crystal	symmetry	system	expt.	method	remark	result
Cs2LiLaF6	Fm-3m	-	-	SevenNet-0 (machine-learned potential)	-	bulk modulus K 33 GPa
Pd2 Se2 Te4 V1	P3m1	-	-	DFT-PBE	-	net spin moment 0.19 μ_B/atom
Ge1 P4 Si2 Zn1	I-4	-	-	AM05	-	computed VBM–CBM gap 0.00 eV
Bi2ZrWO8	C2	-	-	MACE-MPA-0 (machine-learned potential)	-	minimum optical phonon frequency ω_min at the Γ point (imaginary modes negative) 59.87 1/cm
thortveitite-type indium germanate	-	-2% uniaxial strain along [010]	unstrained In2Ge2O7 (C2/m): volume 12.73 Å³/atom (300 K, diffraction)	DFT-PBEsol	-	average volume per atom 12.9 Å^3/atom
Bi2 Nb1 Ta1	Cm	-	-	DFT-r2SCAN	-	crystal density 12.51 g cm⁻³; average nearest-neighbour interatomic distance 2.870 angstrom; length of lattice vector a 13.15 angstrom; b 3.820 angstrom; length of lattice vector c 7.642 angstrom; cell angle beta (conventional cell) 107.0 degrees
C2 Co3 Ru3 Sc2	P-4m2	-	-	PET-OMat-S (machine-learned potential)	without LO-TO splitting	top zone-centre optical mode 690 1/cm
MoPt2-type VPt2	-	-	-	DFT-r2SCAN	-	N(E) within ~0.2 eV of EF 0.646 states/eV per atom; ⟨vF⟩ 4.943 10⁵ m/s
Re1 S8 Sn1 W2	P3m1	-	-	DFT-PBEsol	-	N(E) within ~0.4 eV of EF 0.269 states/eV per atom
As3 Ga4 Sb1	Pmm2	-	-	PET-OMat-S (machine-learned potential)	-	bulk modulus K 54 GPa
Ag2CuIn3Sn2	Pm	-	-	DFT (LDA)	-	average volume per atom 21.0 Å^3/atom
cotunnite hafnium dioxide	-	+2% biaxial strain in the (010) plane	unstrained HfO2 (phase not stated): band gap 5.68 eV (approximate value)	HSE06@PBE	-	computed VBM–CBM gap 4.84 eV
Mg1 Ni2 O3	P-3m1	-2% biaxial strain in the (0001) plane	-	DFT-PBEsol	without LO-TO splitting	top zone-centre optical mode 550 1/cm
Br4 Mn1 Ni1	P4/nbm	-	-	DFT-PBEsol	-	crystal density 5.240 g cm⁻³; average nearest-neighbour interatomic distance 2.448 angstrom; length of lattice vector a 6.651 angstrom; length of lattice vector c 6.208 angstrom; mean distance between the Br site and its first-shell neighbors 2.367 angstrom
gamma-cuprous bromide	F-43m	-	volume 23.03 Å³/atom (diffraction)	PBE+U	-	average volume per atom 25.3 Å^3/atom
Sr3SnSe	P3m1	-	-	DFT-PBE	-	E_f -0.86 eV per atom
Ag2 Al7 Gd3	R-3m	-	a = 5.567, c = 26.382 Å (diffraction)	PBE+U	-	length of lattice vector a 5.593 angstrom; length of lattice vector c 26.50 angstrom
N2 S2 Y2 Zr1	P-6m2	-	-	revPBE	-	harmonic mean of the directional hole effective masses 0.270 mₑ
TaMo4	Fmmm	-	-	DFT-PBE	-	crystal density 11.55 g cm⁻³; average nearest-neighbour interatomic distance 2.731 angstrom; length of lattice vector a 3.189 angstrom; b 4.535 angstrom; length of lattice vector c 22.45 angstrom; average nearest-neighbor distance at the 8-coordinate Ta site 2.786 angstrom
Al5 Cu1 W2	P4/mmm	+1.6% biaxial strain in the (110) plane	-	DFT-PBE	-	length of lattice vector a 3.803 angstrom; length of lattice vector c 8.382 angstrom; crystal density 7.755 g cm⁻³; average nearest-neighbour interatomic distance 2.661 angstrom; shortest bond length from W to its first coordination sphere 2.661 angstrom; longest W–X distance (X = first-shell neighbor) 2.900 angstrom
Co3 Ni1 Si8	Cmmm	+2% biaxial strain in the (010) plane, other dimensions held	-	PET-OMAD-S (machine-learned potential)	-	energy relative to the unstrained structure 12.08 meV per atom; mean in-plane stress σ∥ (positive = tensile) 7.029 GPa
Ce3InO	Pm-3m	-	-	MACE-MPA-0 (machine-learned potential)	-	bulk modulus K 71 GPa
Re2 Sc1 Ta1 V2	Imm2	+3.38% shear strain between [001] and [010]	-	optB88-vdW	-	computed VBM–CBM gap 0.00 eV
Rh1 Ru1	C2	+1% biaxial strain in the (010) plane, other dimensions held	-	DFT (LDA)	-	N(E) within ~0.2 eV of EF 1.007 states/eV per atom